## fcc La(211) surface
PBE results
vacuum work function: 3.00 eV
measured: La (P63/mmc): work function = 3.5 eV (photoelectric measurement)

## fcc YH2(111) surface
r2SCAN+rVV10 results
vacuum work function: 2.90 eV

## CsSrCu8(010) surface [Cmcm, orthorhombic]
PBE results
vacuum work function: 1.69 eV

## Ba2Pt2SiP(001) surface [P21, monoclinic]
r2SCAN results
vacuum work function: 2.94 eV